## tetragonal Sr2ZrHfO6 (space group I4/m), (110) biaxial strain, ε = +1.5%
DFT (PBE) results
calculated direct gap Eg,dir: 3.872 eV

## rhombohedral PbMg2I6 (space group R3m)
MACE-MPA-0+D3(BJ) (machine-learned potential) results
stiffness matrix element C44: 6.15 GPa
Voigt-Reuss-Hill Poisson ratio ν_VRH: 0.268

## tetragonal Ruddlesden–Popper La4Ni3O10, (001) biaxial strain, ε = -1.6%
DFT (PBEsol) results
near-Fermi-level density of states (DOS, window half-width ≈ 0.4 eV): 0.230 states/eV per atom
energy relative to the unstrained structure: 6.343 meV/atom
mean in-plane stress (negative in compression): -5.818 GPa

## cubic Zr3TiO8 (space group P-43m)
PBE0 results
calculated direct gap Eg,dir: 5.930 eV

## KAgBr2 (space group P-3m1), +1.5% biaxial strain in the (0001) plane, other dimensions held
DFT (PBEsol) results
energy relative to the unstrained structure: 2.249 meV/atom
mean in-plane stress (negative in compression): 0.883 GPa

## fluorite-type CoSi2 (space group Fm-3m)
LAK results
average volume per atom: 12.7 Å³/atom
measured: volume 12.87 Å³/atom (diffraction)

## orthorhombic In3PAs2 (space group Imm2)
DFT-LDA results
remark: without LO-TO splitting
highest Γ-point phonon frequency: 315 cm⁻¹

## Sb2SeTe2, ultrathin sheet, uniaxial ε = -1% along the shortest lattice translation
PBE+D3(BJ)+SOC results
calculated direct gap Eg,dir: 0.643 eV

## triclinic GaAlB2N4 (space group P1), P1 chemical order, 58% hetero-pairs
PW91 results
average volume per atom: 9.2 Å³/atom

## Si
GFN1-xTB (tight binding) results
average volume per atom: 22.0 Å³/atom
measured: volume 20.02 Å³/atom (298 K, diffraction)

## tetragonal Ag3In2Sn (space group P4/mmm), +2.25% axial strain in the [100] direction
DFT (PBEsol) results
near-Fermi-level density of states (DOS, window half-width ≈ 0.2 eV): 0.372 states/eV per atom
longitudinal stress in uniaxial tension (+) or compression (−): 0.850 GPa

## TaW2Ge3Si3 (space group I4mm)
DFT (PBEsol) results
near-Fermi-level density of states (DOS, window half-width ≈ 0.2 eV): 0.236 states/eV per atom

## BaHfH6 (space group C2/m)
PET-OMAD-S (machine-learned potential) results
E_f: -0.33 eV/atom

## BaZrPI (space group R3m), -2.4% biaxial strain in the (10-10) plane, other dimensions held
DFT (PBEsol) results
average nearest-neighbour interatomic distance: 2.793 angstrom
distance from iodine to the closest atom in its first coordination shell: 3.046 angstrom
distance from iodine to the furthest atom in its first coordination sphere: 3.092 angstrom

## NbSn3S4Se4, sheet
DFT (PBE) results
near-Fermi-level density of states (DOS, window half-width ≈ 0.2 eV): 0.173 states/eV per atom

## rhombohedral GaBAsSb (space group R3m)
PET-OMat-S (machine-learned potential) results
lowest optical-branch frequency at the BZ center (negative for an imaginary mode): 30.53 cm⁻¹

## MoReS4, sheet, +1.5% biaxial strain in its plane
r2SCAN meta-GGA results
near-Fermi-level density of states (DOS, window half-width ≈ 0.2 eV): 0.560 states/eV per atom

## rhombohedral Co3PdSi4 (space group R3), uniaxial ε_[0001] = +1.5%, ε⊥ = 0
r2SCAN meta-GGA results
near-Fermi-level density of states (DOS, window half-width ≈ 0.2 eV): 0.419 states/eV per atom
energy relative to the unstrained structure: 2.857 meV/atom
longitudinal stress in uniaxial tension (+) or compression (−): 5.177 GPa

## Ti2AlC MAX phase (space group P63/mmc), at 3 gigapascals
DFT (PBE) results
near-Fermi-level density of states (DOS, window half-width ≈ 0.2 eV): 0.345 states/eV per atom

## orthorhombic Nb2O5 (space group Pmmn), (010) biaxial strain, ε∥ = +2.25%, ε⊥ = 0
DFT (PBE) results
hole conductivity effective mass (directional harmonic mean): 2.193 m0

## rhombohedral SnSi3Ge4 (space group R3m), (0001) biaxial strain, ε = -2.25%
SevenNet-l3i5 (machine-learned potential) results
energy relative to the unstrained structure: 9.690 meV/atom
mean in-plane stress (negative in compression): -2.991 GPa

## trigonal BaSr2Zr3O9 (space group P-3m1), using the BaSr2Ti3O9 cell parameters
MACE-MPA-0+D3(BJ) (machine-learned potential) results
remark: without LO-TO splitting
highest Γ-point phonon frequency: 1059 cm⁻¹

## cubic Mg23Gd6C (space group Fm-3m)
PBE+U results
unit-cell parameter a: 14.29 angstrom
measured: a = 14.32 Å (298 K, diffraction)

## monoclinic Ni3In3Sn2 (space group Pm)
r2SCAN meta-GGA results
E_f: -0.02 eV/atom